Simulation summary

When In₂TeSe [Cm, No. 8] (+2.25% shear deformation between [001] and [010]) is calculated with PBE0@PBE, the calculated direct band gap is 1.442 eV.
When 18R-ZnS (+1.5% (0001) biaxial strain) is calculated with PET-MAD-S 1.6 (machine-learned potential), the average volume per atom is 20.0 Å³/atom. In the lab, unstrained ZnS (P63mc) shows a volume of 19.81 Å³/atom (diffraction).
When MoVN₂ (molybdenum vanadium nitride) [Pmm2, No. 25] is calculated with SevenNet-l3i5 (machine-learned potential), the bulk modulus B0 is 342 GPa.
We ran DFT-r2SCAN on intermetallic Fe₂Co [I4/mmm, No. 139] (remark: not the ground state; doubtful: it includes the strain energy of another functional's geometry) and found that its formation energy from the elements is 0.10 eV/atom.